Simulation summary

* monoclinic Cd2Zn3Se2Te3 [Cm]: r2SCAN meta-GGA average electron effective mass 0.10 m₀
* rhombohedral Al2PAs [R3m], -3.6% biaxial strain in the (11-20) plane, other dimensions held: PET-OMAD-S+D3(BJ) (machine-learned potential) energy relative to the unstrained structure 34.24 meV/atom, average in-plane stress (σxx + σyy)/2 (tensile > 0) -7.797 GPa
* hexagonal LaRh3B2 [P6/mmm]: DFT (PBEsol) calculated band gap Eg 0.00 eV; vs experimental value: band gap 0 eV (a metal, no gap)
* CaSn2O5 [Cmcm]: r2SCAN meta-GGA ΔEf -2.19 eV per atom
* orthorhombic NbW2Mo2 [Fmmm], -1% biaxial strain in the (100) plane: PET-MAD-S 1.6 (machine-learned potential) energy relative to the unstrained structure 3.455 meV/atom, average in-plane stress (σxx + σyy)/2 (tensile > 0) -3.415 GPa
* orthorhombic Hf3ZrO8 [Amm2], -1% uniaxial strain along [001]: r2SCAN meta-GGA volume 10.9 Å3/atom
* hexagonal NaLiTe2 [P6_3/mmc]: DFT (PBEsol) ΔEf -0.65 eV per atom
* orthorhombic TaSi4CGe4 [Imm2]: MACE-MPA-0 (machine-learned potential) volume 19.4 Å3/atom